DFT results

With LDA, we obtain for LiGa2PSe2 (I-4m2) a hole mass (harmonic mean over directions) of 0.359 m_e.
Calculations on Bi2 Cu3 K1 Rb2 (R-3m, #166) with HSE06 yield a calculated smallest direct gap of 1.824 eV.
With HSE06, we obtain for ordered Cd0.125Mg0.875S0.625Se0.375 (P3m1, #156) (remark: doubtful: it includes the strain energy of another functional's geometry) an energy of formation of -1.39 eV/atom.
Calculations on RbBiV2O6 (I-42m) with HSE06 yield a largest spin moment on one atom of 1.158 μB.
Calculations on K1 Ni2 P2 Sb2 (Immm, #71) with optB88-vdW yield a calculated band gap of 0.00 eV.
Calculations on Na1 O4 Se1 (P-1, #2) (in the NaSO4 lattice) with r2SCAN yield an onset of strong absorption (10 per μm) of 5.089 eV, a reflectance at 589 nm of 8.180 %, a refractive index at 589 nm of 1.801, an extinction coefficient at 589 nm of 0.000, a refractive index at 193 nm of 1.978 and an extinction coefficient at 193 nm of 0.594.
Calculations on Hg1 Pb3 S4 (P-43m, #215) with optB88-vdW (remark: without LO-TO splitting) yield a top optical phonon of 241 cm-1.
With r2SCAN+rVV10, we obtain for Pt3 S8 Sn1 (C2/m, #12) a volume of 19.9 Å³/atom.
With r2SCAN-L, we obtain for As1 C2 V4 Zn1 (P-6m2, #187) a density of states within about 0.2 eV of the Fermi level of 0.555 states/eV per atom.
With HSE06+D3(BJ), we obtain for C8H8OS2 (P-1, #2) ((001) in-plane biaxial strain of +1.5%, no out-of-plane cell relaxation) a calculated smallest direct gap of 2.878 eV, an energy relative to the unstrained cell of 0.295 meV/atom and a mean in-plane stress, positive in tension of 0.299 GPa.
With rev-vdW-DF2, we obtain for Mo2 S8 Ta1 V1 (P3m1, #156) a calculated band gap of 0.00 eV.
With sX-LDA, we obtain for As1 La1 Pd1 (P-6m2, #187) a density of states within about 0.2 eV of the Fermi level of 0.242 states/eV per atom and a mean Fermi velocity of 3.719 10⁵ m/s.
With TASK, we obtain for HgZn3SSe3 (Cm) (+2.4% biaxial strain in the (001) plane) a calculated smallest direct gap of 1.799 eV.
Calculations on Ga2 In5 P1 Sb6 (R3m, #160) ((0001) plane strained biaxially by +1%) with MACE-MPA-0+D3(BJ) (machine-learned potential) yield an energy relative to the unstrained cell of 1.804 meV/atom and a mean in-plane stress, positive in tension of 0.906 GPa.
Calculations on PbHgSeTe (P4mm) with TASK (remark: doubtful) yield a density of states within about 0.2 eV of the Fermi level of 0.410 states/eV per atom.
With vdW-DF-cx, we obtain for Co1 Ga1 Ge1 (Pnma, #62) ((001) plane strained biaxially by -2.25%) a density of states within about 0.4 eV of the Fermi level of 0.585 states/eV per atom.
Calculations on Mo1 Ni5 (P-62m, #189) (under 20 GPa) with r2SCAN yield a lattice constant a of 4.266 Å, a lattice constant c of 3.974 Å, a density of 10.32 g/cm³, a mean distance to the nearest neighbour of 2.430 Å, a shortest distance from Mo to its first shell of neighbours of 2.463 Å and a longest distance from Mo to its first shell of neighbours of 2.474 Å.
Calculations on C1 Se2 (P4_2/mnm, #136) (4 GPa, relaxed from the P41212 structure) with rVV10 yield a volume of 23.7 Å³/atom.
Calculations on Cu1 Fe4 Ni1 Pd2 (P4/mmm, #123) with PBEsol yield a density of 9.539 g/cm³, a mean distance to the nearest neighbour of 2.531 Å, a lattice constant a of 5.104 Å, a lattice constant c of 3.732 Å and a mean distance from the Cu site to its 12 nearest neighbours of 2.595 Å.
With HSE06+D3, we obtain for GaS (R-3m) (+1% biaxial strain in the (10-10) plane) a mean electron mass of 0.53 m_e.
Calculations on Au4 Hf1 (I4/mmm, #139) with HSE06 yield a density of states within about 0.2 eV of the Fermi level of 0.282 states/eV per atom.
With SCAN0, we obtain for Al1 Ga1 S2 Te1 (Pmm2, #25) ([100], [001] shear strain component = +1.5%) a calculated smallest direct gap of 4.195 eV.
With WC, we obtain for cubic antiperovskite Ca3GeO (Pm-3m) (at 2 GPa) a volume of 19.8 Å³/atom. Experimentally, Ca3GeO (Pm-3m) at ambient pressure has a volume of 21.14 Å³/atom (diffraction).
Calculations on Cd7 Se6 Te1 (C2/m, #12) with PET-OMat-S (machine-learned potential) (remark: without LO-TO splitting) yield a top optical phonon of 150 cm-1.